Calculated properties

RuIr [P-6m2]
functional: optB88-vdW
volume: 14 Å³ per atom

B2 RuAl [Pm-3m], +0.8% uniaxial strain along [110]
functional: DFT (PBEsol)
volume: 13 Å³ per atom
observed: unstrained RuAl (Pm-3m): volume = 13.39 Å³/atom (diffraction)

LuIn3 [Pm-3m]
functional: PET-OMat-S (machine-learned potential)
volume: 25 Å³ per atom
observed: volume = 23.59 Å³/atom (diffraction)

wurtzite ZnO [P63mc], at 8 GPa
functional: PET-OMat-S (machine-learned potential)
volume: 12 Å³ per atom
observed: ZnO (P63mc) at ambient pressure: volume = 11.80 Å³/atom (diffraction)

2H-stannic sulfide
functional: PBE+D3(BJ)
volume: 23 Å³ per atom

cubic CsAu (caesium auride) [Pm-3m, No. 221], -1% (001) biaxial strain
functional: PBEsol+D3(BJ)
volume: 33 Å³ per atom
observed: unstrained CsAu (Pm-3m): volume = 38.71 Å³/atom (diffraction)

zinc blende ZnTe
functional: DFT (PBEsol)
volume: 28 Å³ per atom
observed: volume = 28.22 Å³/atom (diffraction)

tetragonal Ru2GeSi [P4/mmm, No. 123]
functional: DFT (PBEsol)
volume: 13 Å³ per atom